Crystal; Symmetry; Case; measured; Theory; Remark; net magnetic moment μ [μB/atom]
manganese dibromide (MnBr₂); -; atomically thin sheet; -; DFT-LDA; not the ground state; 1.7
Cr2OSeI2; Pmm2; -; -; DFT (PBEsol); -; 1.0
MnH₂O₂; P3̄m1; on the lattice of MgH2O2; -; DFT-LDA; -; 1.0
NiWO4; P2/c; -3.6% uniaxial strain along [001], other dimensions held; -; r2SCAN meta-GGA; -; 0.3
FePtNi; I4mm; on the lattice of FeCoNi; -; DFT (PBEsol); -; 1.2
cubic Laves phase GdPt₂; -; -; net moment = 2.33 μB/atom (roughly, by magnetic measurements); WC; -; 0.0
Ru2RhCo; Pmm2; -; -; r2SCAN meta-GGA; -; 0.0
Cu₂Co₃Ni₃; R3̄m; at 5 GPa; -; DFT (PBE); -; 0.8
MnFe₃; P4/mmm; -; -; DFT (PBEsol); -; 1.8
K₂LiCr₃F₁₂; R3̄m; -; -; PBE+U; -; 0.5
MnP-type iron arsenide; -; -0.75% biaxial strain in the (100) plane; -; DFT (PBE); -; 0.0
GdAgGe; P6̄2m; +1.6% biaxial strain in the (0001) plane, other dimensions held; -; DFT (PBEsol); -; 2.3
FeNbO4; I-4m2; -; -; TPSS; not the ground state; 0.8
Fe₂CoNi₅; Pmmm; -; -; DFT (PBE); -; 1.3
MnPtTe₂; Pmma; -1% uniaxial strain along [100]; -; r2SCAN meta-GGA; doubtful: it relaxed to a cell whose proportions differ from the given one's by over 8%; 1.0
vanadium monoselenide (VSe); P6₃/mmc; -; -; DFT-LDA; -; 1.0
SmSbTe; P4/nmm; +1.5% shear strain between [110] and [001]; -; HSE06 hybrid DFT; doubtful: the run may have ended in a false, metastable or unconverged electronic or spin state; 1.7
cubic elpasolite Rb₂KVF₆; -; -3.6% uniaxial strain along [111]; -; LAK; -; 0.2
NiPd; R3̄m; on the lattice of NiFe; -; DFT-LDA; -; 0.4
Co₉Al₂Ge; P3̄m1; -; -; vdW-DF2; -; 0.9
MoFeCu2; Pmmm; -; -; WC; -; 0.0
VSn3S8; P2/m; -2.4% uniaxial strain along [010]; -; PBE+D3(BJ); -; 0.1
manganese diiodide (MnI₂); C2/m; +1.6% uniaxial strain along [010], other dimensions held; -; rev-vdW-DF2; -; 0.0
CoPd; R-3m; -; CoPd (phase not stated): saturation moment per atom = 1.16 μB; DFT (PBEsol); -; 1.1
Mn₂PdSSe₂; P3m1; -; -; r2SCAN meta-GGA; -; 1.3
PrBiSe₂Cl₂; P4mm; on the lattice of PrBiTe2Cl2; -; HSE06 hybrid DFT; -; 0.3
alpha-trimanganese tetroxide; -; +2% biaxial strain in the (100) plane; unstrained Mn3O4 (body-centred tetragonal, I41/amd): saturation moment per atom = 0.264 μB (0 K); DFT (PBEsol); not the ground state; 1.8
Ru2Co3Cu5; P-6m2; -; -; DFT (PBE); -; 0.4
PtVSi; F-43m; -; -; DFT (PBEsol); -; 0.6
RbGd₂CuSe₄; Cmcm; -; -; PBE+U; -; 0.0
Li₈CoO₆; P6₃cm; +2% uniaxial strain along [0001]; -; DFT (PBE); doubtful; 0.1
SrRuO3; I4/mcm; +3% uniaxial strain along [110]; unstrained SrRuO3 (orthorhombic distorted perovskite (GdFeO3 type), Pnma): saturation moment per atom = 0.28 μB (high-field magnetization); DFT (PBE); -; 0.4